Calculated properties

According to PW91, rhombohedral Y$_2$C (yttrium carbide) [R$\bar{3}$m, #166] (at 1.5 GPa) has a calculated band gap of 0.00 eV. In experiments on Y2C (R-3m) at ambient pressure, the band gap is 0 eV (metallic, no gap).
According to PBEsol, tetragonal YScIn$_2$N$_4$ (yttrium scandium indium nitride) [P4mm, #99] has a shear modulus (Hill average) of 109.5 GPa, a Young's modulus (Hill average) of 272.7 GPa, an elastic constant C11 of 329.4 GPa, an elastic constant C12 of 73.83 GPa and an elastic constant C13 of 126.4 GPa.
According to PBE, zinc-blende ZnSe (at 2 GPa) has a volume of 22.8 Å³ per atom. In the lab, ZnSe (F-43m) at ambient pressure shows a volume of 22.76 Å³/atom (diffraction).
At the PBEsol level, tetragonal CuZn$_2$O$_3$ (copper zinc oxide) [I4/mmm, #139] (remark: doubtful) shows a density of states within about 0.2 eV of the Fermi level of 0.336 states/eV per atom and a largest spin moment on one atom of 0.377 μB.
According to PBEsol, cubic Na-Au-Sn compound Na$_2$AuSn [F$\bar{4}$3m, #216] has a bulk modulus of 43 GPa.
At the PBEsol level, tetragonal Ta-Ag-Co compound TaAgCo$_2$ [P4/mmm, #123] shows a density of 12.89 g/cm³, a mean distance to the nearest neighbour of 2.591 Å, a lattice constant a of 3.956 Å, a lattice constant c of 3.347 Å and a mean distance from the Ag site to its 12 nearest neighbours of 2.660 Å.
At the PET-OMAD-S (machine-learned potential) level, cubic SrI$_2$ (strontium iodide) [Fm$\bar{3}$m, #225] shows a shear modulus (Hill average) of 8.06 GPa, a Young's modulus (Hill average) of 21.59 GPa, an elastic constant C11 of 51.02 GPa, an elastic constant C12 of 8.12 GPa, an elastic constant C44 of 3.59 GPa and a Poisson's ratio (Hill average) of 0.340.
At the GFN1-xTB (tight binding) level, LiAg7 [Fm-3m] shows a bulk modulus of 94 GPa.